First-principles data

ReB2-type B2Os
functional: PBEsol + spin-orbit coupling
phonon-limited resistivity at 300 K: 48.0 μΩ cm
observed: B2Os (orthorhombic, Pmmn): resistivity 36 μΩ cm (ceramic, 300 K, four-probe ac resistivity)